Computed values

formula & symmetry & case & method & remark & result & experiment \\
\hline
Mn$_{2}$Fe$_{2}$Co & No. 8 & (001) plane strained biaxially by +2.4% & MEAM (force field) & - & energy relative to the unstrained structure 6.879 meV atom⁻¹; avg. in-plane stress (+ = tension) 3.438 GPa & - \\
SrTiO$_{3}$ & No. 160 & - & DFT (PBEsol) & doubtful: the cell is unstable against strain in DFT & shear modulus (VRH average) 82.34 GPa; E$_{Hill}$ 211.7 GPa; stiffness matrix element C11 311.0 GPa; stiffness matrix element C12 108.5 GPa; stiffness matrix element C13 87.49 GPa; stiffness matrix element C33 292.9 GPa & SrTiO3 (Pm-3m): shear modulus = 116.8 GPa, Young's modulus = 285 GPa \\
NaNCO & No. 160 & - & DFT (PBEsol) & - & unit-cell edge length a 3.608 Å; unit cell dimension c 15.10 Å; crystal density 1.902 g/cc; average nearest-neighbour interatomic distance 1.511 Å & a = 3.576, c = 15.1 Å, density = 1.937 g/cm³ (F5_1 type) \\
Ga2AlAs3 & P3m1 & - & PW91 & - & theoretical bandgap 0.50 eV & - \\
Mn$_{2}$AlB$_{2}$ MAB phase & No. 65 & opposite spins on successive (001) layers & DFT (PBE) & - & crystal density 5.783 g/cc; average nearest-neighbour interatomic distance 2.009 Å & - \\
SrLi$_{4}$CTe & No. 160 & - & PET-OMat-S (machine-learned potential) & - & lowest zone-center optical phonon frequency (negative if imaginary) 59.96 cm-1 & - \\
In$_{5}$P$_{4}$As & No. 160 & - & LAK & - & conduction-band effective mass 0.08 mₑ & - \\
rock-salt TaC & Fm-3m & -2% biaxial strain in the (001) plane & PET-OMat-S (machine-learned potential) & - & lowest zone-center optical phonon frequency (negative if imaginary) 479.5 cm-1 & - \\
Pb3ZrTi2O9 & Pm & - & DFT (PBE) & doubtful & conduction-band effective mass 1.19 mₑ & - \\
SiPBr & No. 46 & - & DFT-LDA & - & conduction-band effective mass 0.47 mₑ & - \\
MgZn$_{2}$O$_{3}$ & No. 156 & (0001) plane strained biaxially by -1.2% & DFT (PBEsol) & - & harmonic average of the effective mass of holes over crystal directions 0.729 mₑ; energy relative to the unstrained structure 2.415 meV atom⁻¹; avg. in-plane stress (+ = tension) -2.599 GPa & - \\
GaSb & No. 129 & - & DFT (r2SCAN) & - & theoretical bandgap 0.00 eV & GaSb (zincblende, F-43m): band gap = 0.75 eV (300 K) \\